Computed values

When MnGa<sub>2</sub>O<sub>4</sub> (I-4) is calculated with mBEEF, the largest spin moment on one atom is 4.526 μB. As measured, MnGa2O4 (cubic, Fd-3m) has an ordered moment of 3.6 μB (for Mn, 4.2 K).
When YbAuIn (P-62m) is calculated with DFT-PBEsol, the volume is 22 Å³/atom. In experiments on it, the volume is 23.02 Å³/atom (diffraction).
We ran DFT-PBEsol on a V<sub>Hf</sub>[0] center in ScHfN (P3m1) (supercell size: 27 atoms, reference: pure elements) and found that its formation energy is 3.5 eV.
When a (001) slab of Sc<sub>2</sub>Zr<sub>2</sub>N<sub>3</sub> (slab thickness of about 11 Å, indexed in the ordered cell, Zr atoms nearest the surface replaced with Sn) is calculated with DFT (r2SCAN), the work function is 3.2 eV.